We ran PBE on B2 NiAl (space group Pm-3m) (-2.4% uniaxial strain along [001], other dimensions held) (remark: without LO-TO splitting) and found that its ω_max(Γ) is 305 cm-1. When unstrained ZnSe (F-43m) is measured, the electron mass is 0.17 m_e. We ran PBEsol on 6H-ZnSe ([1-100] axis strained by +3%, remaining dimensions unchanged) and found that its conduction-band effective mass is 0.09 m_0. Experiment gives BaTiO3 (tetragonal, P4mm) a smallest direct gap of 3.05 eV (single crystal, 298 K, from k^2 extrapolation, optical absorption edge). When orthorhombic perovskite BaTiO3 is calculated with HSEsol, the calculated direct band gap is 4.182 eV. We ran r2SCAN on Na4Cl3Br (space group I4/mmm) (+1.5% biaxial strain in the (100) plane, other dimensions held) and found that its calculated VBM–CBM gap is 5.4 eV. We ran MACE-MPA-0 (machine-learned potential) on Mo1 Na2 O6 Ti1 (space group P4/mmm, no. 123) and found that its softest optical mode frequency at q = 0 (negative if unstable) is -214.5 cm-1. We ran PBE on Al1 C1 Hf1 V1 (space group P-3m1, no. 164) (P-3m1 chemical order, 0% hetero-pairs) and found that its mean density of states in a window of roughly ±0.4 eV centred on E_F is 0.489 states/eV per atom. We ran HSE06@PBE on a 2D sheet of Pt1 S1 Se1 and found that its calculated direct band gap is 2.261 eV. When O4 Si1 Ti1 (space group P2, no. 3) (-1.5% (100) biaxial strain) is calculated with B3LYP, the calculated direct band gap is 6.020 eV. We ran PBEsol on RbKAu2 (space group Fm-3m) and found that its softest optical mode frequency at q = 0 (negative if unstable) is 31.22 cm-1. When Sn2BrI3 (space group P3m1) is calculated with SevenNet-l3i5+D3(BJ) (machine-learned potential), the softest optical mode frequency at q = 0 (negative if unstable) is 13.55 cm-1. When MgZnGe2O4 (space group Pm) (Pm order with 58% unlike pairs) is calculated with r2SCAN, the unit cell dimension a is 5.391 angstrom, the length of lattice vector b is 3.001 angstrom, the c-axis length is 6.825 angstrom, the ρ_calc is 4.547 g/cc and the mean NN distance is 1.920 angstrom. We ran LDA+U on Al1 Bi2 Fe1 O6 (space group R3, no. 146) (+1% [0001] uniaxial strain) and found that its total magnetic moment per atom is 0.5 μB per atom.